Crystal  Symmetry  System  Method  V/N [Å3/atom]  experimental value
Sc2Ru4GaTl  P4/mmm, tetragonal  -  DFT (PBEsol)  16  -
SO3  P-421c, tetragonal  under 2 GPa  rev-vdW-DF2  12  SO3 (Pna21) at ambient pressure: volume = 14.49 Å³/atom (diffraction)